First-principles data

| formula | space group | system | experiment | method | remark | calculated E_g [eV] |
|---|---|---|---|---|---|---|
| SnF4 | I4/mmm | sheet, 1 layer | - | HSE06@PBE | - | 6.6 |
| barium calcium tungsten oxide Ba2CaWO6 | I4/m | - | optical gap 3.6 eV (at room temperature, from the onset of optical absorption) | PBE | - | 2.9 |
| magnesium indium selenide MgIn2Se4 | R-3m | ultrathin sheet, 2-layer-thick film | - | PBE+D3(BJ) | - | 0.6 |
| sanmartinite (ZnWO4) | - | (010) surface plane, film thickness 5.8 Å | - | HSE06@PBE | - | 5.2 |
| Sn2SeTe | R-3m | (11-20) surface, 8.7 Å film | - | r2SCAN | - | 0.7 |
| ordered CdS0.25Te0.25Se0.5 | Pm | - | - | r2SCAN | - | 0.8 |
| HfTiO4 | P2/c | - | HfTiO4 (orthorhombic, Pbcn): optical gap 3.42 eV (nanostructure, nanocrystalline sputtered film, allowed indirect transition, optical transmission) | HSE06 | - | 4.4 |
| ZrGeTe4 | Cmc21 | - | optical gap 0.5 eV (roughly, an indirect gap, at room temperature, from a Tauc plot, on bulk flakes) | PBEsol | doubtful: the gap is so narrow that the bands may be crossed or inverted | 0.1 |
| iron nickel boride FeNiB2 | Amm2 | (010) surface plane, film thickness 8.6 Å | - | RPBE | - | 0.0 |
| Nb2VN3 | Pmn21 | - | - | PBE | - | 0.0 |
| nickel platinum arsenide NiPtAs4 | P21/c | - | - | PBEsol | - | 0.0 |
| intermetallic La3Mg | - | (111)-oriented film, slab thickness of about 9 Å | - | LDA | - | 0.0 |
| intermetallic AlCu | C2/m | (100) surface plane, film thickness 11.3 Å | bulk AlCu (body-centered orthorhombic): band gap 0 eV (metallic, no gap) | LDA | - | 0.0 |
| ordered Sn0.5Ge0.5Se | P21/m | ultrathin sheet, 1-layer-thick film | - | GLLB-SC | - | 1.4 |
| AlGaAs2 | Cm | - | - | PBEsol | - | 0.8 |
| ordered Mg0.5Cd0.5S0.5Te0.5 | Pmm2 | - | - | r²SCAN+rVV10 | - | 1.6 |
| ordered Sc0.25In0.5Al0.25N | Cm | - | - | r²SCAN+SOC | - | 1.7 |
| SnGeS2 | Pmc21 | - | - | rev-vdW-DF2 | - | 0.9 |
| ordered In0.5Ga0.5Te0.5S0.5 | R3m | - | - | GW (G0W0 from PBE) | - | 0.5 |
| Ga | Cmce | - | band gap 0 eV (a metal, no gap) | PBE+D3(BJ) | - | 0.0 |
| Bi4Se3SCl4 | Pm | - | - | HSE06@PBE | - | 2.4 |
| intermetallic Mg2Sn | - | (111)-oriented film, slab thickness of about 12 Å | - | PW91 | doubtful: the gap is so narrow that the bands may be crossed or inverted | 0.1 |
| indium telluride In3Te4 | R-3m | - | - | LDA | - | 0.0 |
| ordered ZnS0.5Se0.5 | R3m | - | - | HSE06 | - | 2.5 |
| ordered BiSbSe1.5TeS0.5 | Pm | - | - | HSE06@PBE | - | 0.2 |
| yttrium indium nitride YInN2 | R-3m | (11-20) surface plane, film thickness 6.9 Å | - | PBE | - | 0.2 |
| β-Sn3N4 | P63/m | (0001) surface plane, film thickness 5.2 Å | bulk Sn3N4 (γ, spinel, Fd-3m): band gap 1.55 eV | HSE06 | - | 0.8 |
| Si6C3SnGe2 | Cm | - | - | r²SCAN+SOC | - | 0.0 |
| hafnium tin selenide HfSnSe4 | C2/m | ultrathin sheet, 2-layer-thick film | - | HSE06@PBE | - | 1.2 |
| Y2ScAl3N6 | C2/m | - | - | PBE | - | 0.8 |
| C | Fd-3m | - | band gap 5.5 eV (diamond) | LDA | - | 4.1 |
| half-Heusler TaFeSb | - | - | band gap 0.53 eV (room-temperature FTIR reflectance) | PBEsol | - | 0.9 |